ordered GaTe0.5S0.5 in P63mc, No. 186 (+1.6% equibiaxial strain in (0001)) was studied in r²SCAN+D4, where its theoretical band gap equals 0.9 eV.

Within MACE-MPA-0 (machine-learned potential), delafossite silver indium oxide in R-3m, No. 166 (-1% uniaxial strain parallel to [11-20]) (remark: without LO-TO splitting) is found to have a highest zone-center phonon of 523 cm-1. In experiments on unstrained AgInO2 (3-layer polytype, R-3m), the highest zone-centre phonon is 614 cm⁻¹ (powder, Raman).

ZnAlBSe4 in I-4, No. 82 (lattice fixed to that of ZnAlBS4) was studied in r²SCAN, where its static dielectric constant equals 8.

In4AuSb4As in Imm2, No. 44 was studied in PBEsol, where its volume equals 32 Å³/atom.

Within PBEsol, Tl2PdHgCl6 (thallium palladium mercury chloride) in C2/m, No. 12 (+3% shear deformation between [001] and [010]) (remark: without LO-TO splitting) is found to have a highest zone-center phonon of 352 cm-1.

lead(II) oxide in Pnma, No. 62 (-2% equibiaxial strain in (100)) was studied in HSE06, where its theoretical smallest direct gap equals 2.713 eV. Measurements on unstrained PbO (P4/nmm) find a smallest direct gap of 2.84 eV (300 K, optical absorption).

Within HSE06, BaLaRh2Ge2 in P4mm (remark: doubtful: it relaxed to a cell whose proportions differ from the given one's by over 8%) is found to have a volume of 26 Å³/atom.

Ga3NP2 in I-4m2, No. 119 (-3% uniaxial strain parallel to [001]) was studied in r²SCAN, where its volume equals 17 Å³/atom.

Within EAM (force field), Ti2WCu in P4/mmm (remark: doubtful: it relaxed to a cell whose proportions differ from the given one's by over 8%) is found to have a bulk modulus of 159 GPa.

diplatinum silicide in Immm, No. 71 (lattice fixed to that of Cu2Si) was studied in LDA (remark: without LO-TO splitting), where its highest zone-center phonon equals 382 cm-1.

Ga2AlBP4 in Amm2, No. 38 was studied in PBEsol, where its lowest optical phonon at the zone centre (negative if imaginary) equals 81.59 cm⁻¹.

Zr2PdNiCu2In2 in P-4m2, No. 115 was studied in HSE12s, where its theoretical band gap equals 0.0 eV.

WV2B6 in P6/mmm was studied in MS2 (remark: doubtful: it includes the strain energy of another functional's geometry), where its formation energy equals -0.5 eV/atom.

Rb2LiBi in Cmcm (-2% biaxial strain in the (001) plane) was studied in PET-OMat-S (machine-learned potential), where its volume equals 42 Å³/atom.

Within r²SCAN+D3(BJ), In2Al4P5As in P3m1 is found to have a hole mass (harmonic mean over directions) of 0.338 m_e.

Na2FeBr4 (sodium iron bromide) in Cmmm, No. 65 was studied in HSE06, where its highest zone-centre vibration of the computed cell equals 206.6 cm⁻¹ and its largest spin moment on one atom equals 3.712 μB.